VCl3 (space group R-3c, rhombohedral) | AM05 | computed bandgap energy 0.0 eV; vs observed: VCl3 (R-3): band gap = 2.08 eV (film, 1 layer, 4.3 K, scanning tunnelling spectroscopy)
CdPtSn (space group F-43m, cubic) | PET-MAD-S 1.6 (machine-learned potential) | bulk modulus 98 GPa
PdSnF6 (space group R-3), +1.5% biaxial strain in the (0001) plane | PBEsol | DOS within ~0.2 eV of E_F 0.619 states/eV per atom | ΔE vs. the undeformed cell 0.144 meV/atom | mean in-plane stress σ_∥ (positive = tensile) 0.154 GPa
MgVI4 (space group R-3m, rhombohedral), +3.6% [11-20] uniaxial strain, lateral dimensions fixed | PBE0 | highest spin moment of any atom 2.844 Bohr magnetons
CaLaAsSe (space group R3m, rhombohedral) | r²SCAN+D3(BJ) | ΔH_f -2.0 eV atom⁻¹
Ta2PtCu3 (space group R-3m), on the lattice of Ta2PtAl3 | HSEsol | DOS within ~0.2 eV of E_F 0.625 states/eV per atom
V6WSn (space group Pm-3) | LDA (VWN) | DOS within ~0.2 eV of E_F 0.874 states/eV per atom
V2N (space group Pnnm, orthorhombic) | PBEsol | cell volume per atom 10 Å³/atom